Pb₂ZrSnO₆ [Amm2], (100) biaxial strain, ε = -2.25%
functional: DFT-PBEsol
mean electron mass: 0.30 m_e

rocksalt HfC
functional: revPBE
Poisson's ratio (Hill average): 0.194
longitudinal speed of sound in a polycrystal: 6.231 km/s
transverse speed of sound in a polycrystal: 3.839 km/s
elastic Debye temperature: 539.5 K
measured: Poisson's ratio 0.166 (NaCl type, 298 K, sample density 11.94 g/cm3, not fully dense), Debye temperature 552 K (NaCl type, from elastic constants)

HfMoS₄ [P6̄m2], (0001) biaxial strain, ε = -1%
functional: PBE+D3(BJ)
lattice constant a: 3.291 Å
lattice constant c: 12.06 Å
density: 5.912 g/cm³
mean distance to the nearest neighbour: 2.465 Å
shortest distance from S to its first shell of neighbours: 2.432 Å
longest distance from S to its first shell of neighbours: 2.499 Å

Al₂TeSe, freestanding sheet
functional: DFT-PBE
calculated band gap: 1.70 eV

In₃AlP₄ [P3m1]
functional: PET-OMAD-S (machine-learned potential)
shear modulus (Hill average): 31.90 GPa
Young's modulus (Hill average): 82.93 GPa
elastic constant C11: 113.7 GPa
elastic constant C12: 51.31 GPa
elastic constant C13: 39.66 GPa
elastic constant C33: 132.8 GPa

LiFePO4 [Pnma], +1.5% uniaxial strain along [100]
functional: DFT-PBEsol
remark: not the ground state
largest spin moment on one atom: 3.585 μB
energy relative to the unstrained cell: 0.609 meV/atom
uniaxial stress, positive in tension: 1.579 GPa
measured: unstrained LiFePO4 (Pnma): ordered moment 4.09 μB (for Fe)

LiHgSi₁₂ [P6/mmm]
functional: DFT-PBE
density of states within about 0.4 eV of the Fermi level: 0.247 states/eV per atom

AlB₃P₄ [Pmm2], P = 1.5 GPa
functional: PBE+D3(BJ)
remark: without LO-TO splitting
top optical phonon: 1027 cm-1